{"compound": "Ni3Fe", "space_group": "#47", "method": "DFT-HSE06", "cell volume per atom [Å³/atom]": 11.3, "experimental value": "Ni3Fe (Pm-3m): volume 11.14 Å³/atom (diffraction)"}
{"compound": "stannite Cu2CdGeSe4", "space_group": "#121", "method": "DFT-r2SCAN", "cell volume per atom [Å³/atom]": 23.1}